{"compound": "hexagonal Hf-Ni-Ga compound HfNiGa (11-20)", "space_group": "#189", "system": "no spin", "method": "r²SCAN", "γ_surf [J/m^2]": 2.22}
{"compound": "hexagonal Ni-Pb compound Ni2Pb", "space_group": "#194", "method": "r²SCAN", "formation energy [eV/atom]": 0.28}
{"compound": "monoclinic VSe5 (vanadium selenide)", "space_group": "#12", "method": "r2SCAN+rVV10", "E_exfol [meV Å⁻²]": 20.4, "exfoliation energy E_exf (dispersion term omitted) [meV Å⁻²]": 2.94}
{"compound": "monoclinic CsFeF3 (cesium iron fluoride)", "space_group": "#15", "experiment": "CsFeF3 (P63/mmc): volume 16.31 Å³/atom (diffraction)", "method": "r2SCAN+U", "volume [A^3/atom]": 16.3}
{"compound": "tetragonal GaAg2BS4", "space_group": "#82", "method": "HSE", "computed electronic band gap [eV]": 2.79}
{"compound": "tetragonal CaFeP (calcium iron phosphide)", "space_group": "#129", "method": "r²SCAN", "B_0 [GPa]": 74}
{"compound": "trigonal Ti6Ga2N (titanium gallium nitride)", "space_group": "#164", "method": "r²SCAN", "maximum local magnetic moment [μB]": 0.22, "μ_0M_s [T]": 0.00, "spin polarization ratio at the Fermi energy (absolute value) [%]": 0.00, "energy change from FM to the most stable non-FM ordering [meV per magnetic atom]": -4}
{"compound": "triclinic K2SnO2 (potassium tin oxide)", "space_group": "#2", "method": "r2SCAN+rVV10", "energy cost of the most favourable interchange of two atoms of different species [eV]": 1.36}
{"compound": "LiCu23Ta8Se32", "space_group": "P-42m", "method": "r2SCANh", "volume [A^3/atom]": 23.2}
{"compound": "hexagonal ZnHf3N2 (zinc hafnium nitride)", "space_group": "#194", "method": "r²SCAN", "D_calc [g/cc]": 12.31, "energy above the lowest-energy combination of other phases [meV/atom]": 103, "cohesive energy (E_coh) [eV/atom]": 6.37, "total density of states (TDOS) at E_F [per eV per atom]": 0.53}
{"compound": "ZrSi2", "space_group": "Cmcm", "experiment": "density 4.88 g/cm³ (orthorhombic, theoretical density)", "method": "GGA-PBEsol", "D_calc [g/cc]": 5.00, "energy above the lowest-energy combination of other phases [meV/atom]": -75, "total density of states (TDOS) at E_F [per eV per atom]": 0.21}
{"compound": "osbornite (TiN)", "experiment": "density 5.4 g/cm³ (cubic, 293 K), cohesive energy 6.62 eV per atom (NaCl type)", "method": "r²SCAN", "D_calc [g/cc]": 5.42, "energy above the lowest-energy combination of other phases [meV/atom]": -66, "cohesive energy (E_coh) [eV/atom]": 6.67, "total density of states (TDOS) at E_F [per eV per atom]": 0.41}